Computed values

| Formula | Space group | System | Method | Result | observed |
|---|---|---|---|---|---|
| GaAl3N4(100) surface | Pmn2_1, no. 31 | - | r2SCAN+rVV10 | specific surface energy 2.59 J m-2 | - |
| CoPt2O | C2/m | - | r²SCAN | G 61 GPa; tensile modulus 166 GPa | - |
| Mn3In3TiSbO12 | R3, no. 146 | - | r2SCAN+U | bulk elastic modulus 157 GPa | - |
| ZrSn3O8 | P2_12_12, no. 18 | - | r²SCAN | density ρ 6.60 g/cm3; cohesive energy per atom 5.48 eV per atom | - |
| Mn2Al2Ge | P4/nmm, no. 129 | - | r²SCAN | density ρ 5.33 g/cm3; energy relative to competing phases 16 meV/atom; cohesive energy per atom 3.75 eV per atom; Fermi-level density of states 0.39 per eV per atom | - |
| Ba4Rh6O19 | I23, no. 197 | - | r²SCAN | mean atomic volume 14.1 Å3/atom | - |
| GeI2(10-10) surface | P6_3/m, no. 176 | another cut | r2SCAN+rVV10 | specific surface energy 0.12 J m-2 | - |
| Pt2GaAl | P2_1, no. 4 | - | r2SCAN+rVV10 | G 75 GPa; tensile modulus 201 GPa | - |
| Ti3Os2Cd2 | I4/mmm | (001) surface | r²SCAN | specific surface energy 0.70 J m-2 | - |
| Ca7Mn8Si17O48 | P1, no. 1 | - | r2SCAN+U | energy relative to competing phases 70 meV/atom | - |
| Lu2HgSe2S2(001) surface | C2/m, no. 12 | - | r2SCAN+rVV10 | specific surface energy 0.12 J m-2 | - |
| PbTiO3 | R-3 | - | r2SCAN+U+rVV10 | mean atomic volume 15.3 Å3/atom | PbTiO3 (P4mm): volume 12.67 Å³/atom (158 K, diffraction) |